{"formula": "LuFeC2", "sg": "P4/nmm", "xc": "HSE06 hybrid DFT", "calculated band-gap energy [eV]": 0.00}
{"formula": "monoclinic Sn3TiTeSe7", "sg": "Cm", "xc": "HSE06+D3(BJ)", "remark": "doubtful", "calculated band-gap energy [eV]": 0.29}
{"formula": "orthorhombic In4N2PAs", "sg": "Pmm2", "xc": "HSE06 hybrid DFT", "calculated band-gap energy [eV]": 0.00}
{"formula": "HfTiZr2S8", "sg": "C2", "xc": "vdW-DF3-opt2", "calculated band-gap energy [eV]": 0.51}
{"formula": "monoclinic AlInB8P6Sb4", "sg": "Pm", "case": "-1% uniaxial strain along [010]", "xc": "M06-SX", "calculated band-gap energy [eV]": 0.67}
{"formula": "rhombohedral Cd3Be2Se4Te", "sg": "R3m", "case": "+3% uniaxial strain along [0001]", "xc": "mBEEF", "calculated band-gap energy [eV]": 0.30}
{"formula": "triclinic lead cadmium tin selenide PbCdSn2Se4", "sg": "P-1", "xc": "GGA-PBEsol", "calculated band-gap energy [eV]": 0.00}
{"formula": "monoclinic thallium selenide Tl2Se5", "sg": "C2/m", "xc": "HSE06 hybrid DFT", "calculated band-gap energy [eV]": 0.85}
{"formula": "orthorhombic TaNbCr2Co2 intermetallic", "sg": "Imm2", "xc": "v2-sregTM", "calculated band-gap energy [eV]": 0.00}
{"formula": "TaNiGa", "sg": "Cmcm", "case": "-3% biaxial strain in the (010) plane, other dimensions held", "xc": "HSE06 hybrid DFT", "calculated band-gap energy [eV]": 0.00}
{"formula": "tetragonal manganese platinum silicide MnPt7Si2", "sg": "I4/mmm", "case": "-3% uniaxial strain along [001], other dimensions held", "xc": "SOGGA", "calculated band-gap energy [eV]": 0.00}
{"formula": "tetragonal Li10SiP2Se12", "sg": "P4_2mc", "case": "-0.5% uniaxial strain along [100]", "xc": "HSE06 hybrid DFT", "calculated band-gap energy [eV]": 2.45}
{"formula": "monoclinic CrPt5 intermetallic", "sg": "Pm", "xc": "HSE03", "calculated band-gap energy [eV]": 0.00}
{"formula": "IrTe6Br3", "sg": "R-3c", "case": "-0.75% uniaxial strain along [0001]", "xc": "HSE06@PBE", "calculated band-gap energy [eV]": 1.61}
{"formula": "cubic magnesium cadmium hydride Mg2CdH6", "sg": "Fm-3m", "case": "on the lattice of Mg2FeH6", "xc": "HSE06 hybrid DFT", "calculated band-gap energy [eV]": 0.00}
{"formula": "CsNaZn3O4", "sg": "Cm", "xc": "HSE06 hybrid DFT", "calculated band-gap energy [eV]": 3.09}
{"formula": "tetragonal Pd8Ag intermetallic", "sg": "I4/mmm", "xc": "PBEsol+DMFT", "calculated band-gap energy [eV]": 0.00}
{"formula": "monoclinic aluminum hafnium nitride Al5HfN6", "sg": "C2/m", "xc": "r2SCAN meta-GGA", "calculated band-gap energy [eV]": 0.00}
{"formula": "Hf2ZrGe2", "sg": "P4/mbm", "xc": "HSE06 hybrid DFT", "calculated band-gap energy [eV]": 0.00}
{"formula": "trigonal GaBN2", "sg": "P3m1", "case": "+2% biaxial strain in the (0001) plane", "xc": "GW (G₀W₀@r2SCAN)", "calculated band-gap energy [eV]": 4.96}
{"formula": "orthorhombic TiRhPtCu intermetallic", "sg": "Pmmm", "case": "at 1.5 GPa", "xc": "HISS", "calculated band-gap energy [eV]": 0.00}
{"formula": "rhombohedral strontium magnesium tin oxide SrMgSn2O6", "sg": "R3", "xc": "DD-RSH-CAM", "calculated band-gap energy [eV]": 5.50}
{"formula": "monoclinic SnMoS2Se2", "sg": "Pm", "case": "at 8 GPa", "xc": "HSE06 hybrid DFT", "calculated band-gap energy [eV]": 0.00}
{"formula": "monoclinic tantalum niobium molybdenum carbide TaNb2MoC4", "sg": "Cm", "case": "+5.4% shear strain between [100] and [010]", "xc": "r2SCAN-L", "calculated band-gap energy [eV]": 0.00}
{"formula": "orthorhombic cadmium zinc oxide CdZnO2", "sg": "Pmmm", "case": "at 8 GPa", "xc": "HISS", "calculated band-gap energy [eV]": 2.34}
{"formula": "orthorhombic Mn5Fe intermetallic", "sg": "Cmmm", "xc": "GGA-PBEsol", "remark": "doubtful", "calculated band-gap energy [eV]": 0.00}
{"formula": "AlB2-type niobium diboride", "case": "+4.5% shear strain between [11-20] and [0001]", "xc": "HSE06 hybrid DFT", "calculated band-gap energy [eV]": 0.00, "experiment": "unstrained NbB2 (P6/mmm): band gap = 0 eV (a metal, no gap)"}
{"formula": "β-trilithium tantalate", "xc": "HSE06 hybrid DFT", "calculated band-gap energy [eV]": 6.24, "experiment": "smallest direct gap = 4.85 eV (diffuse reflectance)"}
{"formula": "monoclinic In2AlPN4", "sg": "Pm", "xc": "r2SCAN meta-GGA", "calculated band-gap energy [eV]": 0.00}
{"formula": "tetragonal Tl2SeCl4Br2", "sg": "I4/mmm", "case": "+3% biaxial strain in the (001) plane", "xc": "DSH", "calculated band-gap energy [eV]": 3.57}
{"formula": "Cd2GeSe4", "sg": "C2", "xc": "DFT-LDA", "calculated band-gap energy [eV]": 0.82}
{"formula": "monoclinic C14H18Au2Cl4N2", "sg": "C2/m", "case": "+0.75% biaxial strain in the (001) plane", "xc": "HSE06+D3", "calculated band-gap energy [eV]": 2.73}